DFT results

SnHfO3 [R-3] was studied in LDA, where its calculated electronic band gap equals 2.15 eV.
Within HSE06@PBE, KTlF3 [Fm-3m] is found to have a calculated electronic band gap of 2.79 eV.
Within HSE06@PBE, a (10-11)-oriented surface of rhombohedral InLuO<sub>3</sub> [R-3] (thickness t = 9.2 Å) is found to have a calculated electronic band gap of 3.30 eV.
Within PBE0@PBE, a (010)-oriented surface of orthorhombic AlGaN<sub>2</sub> [Pmc2<sub>1</sub>] (thickness t = 5.4 Å) is found to have a calculated electronic band gap of 4.28 eV.
Within AM05, a 2D sheet of Bi<sub>3</sub>SbTe<sub>6</sub> is found to have a calculated electronic band gap of 0.91 eV.
Within HSE06, alpha-SnS [Pnma] is found to have a calculated electronic band gap of 1.42 eV. In the lab, SnS (Pnma) shows a band gap of 1.06 eV (single crystal, 300 K, indirect, XPS and IPES).
Within PBE, a 2D sheet of tetragonal PbMgO<sub>2</sub> [P4mm] (4L) is found to have a calculated electronic band gap of 1.69 eV.
Within PBE, the (11-20) surface of ScAlO3 [R3c] (10.2 Å film) is found to have a calculated electronic band gap of 3.90 eV.
Within PBE, rhombohedral InZnScO<sub>4</sub> [R3m] is found to have a calculated electronic band gap of 1.97 eV.
Within rev-vdW-DF2, a (010)-cut slab of TiNi (about 10 Å thick, with platinum in place of the outermost nickel) is found to have a calculated electronic band gap of 0.00 eV.
A (10-10)-oriented surface of trigonal GaAl<sub>2</sub>Li<sub>3</sub>O<sub>6</sub> [P31m] (thickness t = 13.9 Å) was studied in HSE06@PBE, where its calculated electronic band gap equals 3.47 eV.
Within PBE0@PBE, Li3Cl2I [I4/mmm] is found to have a calculated electronic band gap of 6.30 eV.
Within PBE0@PBE, a (010)-oriented surface of monoclinic HZO [P2<sub>1</sub>/m] (thickness t = 3.6 Å) is found to have a calculated electronic band gap of 6.18 eV.
Within PBEsol, monoclinic ZrHfGe<sub>2</sub>Si<sub>2</sub>N<sub>8</sub> [Pm] is found to have a calculated electronic band gap of 1.91 eV.
Within PBE+U, a (110)-oriented surface of monoclinic hafnium titanate [C2/m] (thickness t = 3.6 Å) is found to have a calculated electronic band gap of 4.19 eV. In the lab, HfTiO4 (orthorhombic, Pbcn) shows an optical gap of 3.42 eV (film, annealed, indirect allowed transition, XPS Hf:Ti 0.38:0.62, optical absorption).
Within HSE06@PBE, Ba2PCl [R-3m] is found to have a calculated electronic band gap of 1.93 eV.
Within HSE06@PBE, a (11-20)-oriented surface of trigonal Zn<sub>2</sub>SeTe [P3m1] (thickness t = 6.2 Å) is found to have a calculated electronic band gap of 2.95 eV. Experimentally, bulk ZnSe0.5Te0.5 (alloy, F-43m) has a band gap of 2.12 eV.
Within PBE, orthorhombic SnGeO<sub>4</sub> [Pmn2<sub>1</sub>] is found to have a calculated electronic band gap of 0.74 eV.
rhombohedral MgCaS<sub>2</sub> [R-3m] was studied in PBE, where its calculated electronic band gap equals 2.78 eV.
Within PBE, rhombohedral GaAlSc<sub>2</sub>O<sub>6</sub> [R3] is found to have a calculated electronic band gap of 4.44 eV.
Within r²SCAN+D3(BJ), SiTe2 [P-3m1] is found to have a calculated electronic band gap of 0.00 eV.
Within revTPSS, rutile germanium dioxide is found to have a calculated electronic band gap of 1.88 eV. Experiment gives it a band gap of 4.68 eV (rutile).
Within HSE06, a 2D sheet of rhombohedral ScCuAsCl [R3m] (number of layers: 1) is found to have a calculated electronic band gap of 0.00 eV.
Within HSE06@PBE, zinc-blende ZnS [F-43m] is found to have a calculated electronic band gap of 3.42 eV. In the lab, it shows a band gap of 3.66 eV (β).
The (0001) surface of α-Al2O3 [R-3c] (8.7 Å film) was studied in HSE06@PBE, where its calculated electronic band gap equals 6.55 eV. In experiments on bulk Al2O3 (α, R-3c), the band gap is 8.8 eV (300 K).
Within r2SCAN, a 2D sheet of SnTaS<sub>4</sub> is found to have a calculated electronic band gap of 0.00 eV.
A (010)-oriented surface of monoclinic KO<sub>3</sub>Cl (thickness t = 11.2 Å) was studied in revTPSS, where its calculated electronic band gap equals 5.56 eV. In experiments on bulk KO3Cl (P21/m), the band gap is 8.0 eV (reflection and photoemission yield spectra).
Within PBE, the (001) surface of epsilon-Bi2O3 [Pccn] (11.2 Å film) is found to have a calculated electronic band gap of 1.73 eV. Measurements on Bi2O3 (P21/c) find an optical gap of 2.79 eV (at an unstated temperature, by diffuse reflectance, on a powder of microrods).
A (100)-oriented surface of orthorhombic Zn<sub>4</sub>MgSeTe<sub>4</sub> [Imm2] (thickness t = 6.5 Å) was studied in PBE, where its calculated electronic band gap equals 1.40 eV.
A (11-20)-oriented surface of rhombohedral ZnCdO<sub>2</sub> [R3m] (thickness t = 5.1 Å) was studied in HSE06, where its calculated electronic band gap equals 2.36 eV.
rhombohedral Al<sub>2</sub>PSb [R3m] was studied in PBE0@PBE, where its calculated electronic band gap equals 1.75 eV.
CuAu-ordered Ga2AsP [P-4m2] was studied in PBE, where its calculated electronic band gap equals 0.81 eV. As measured, Ga2AsP (alloy, F-43m) has a band gap of 2.0 eV (300 K).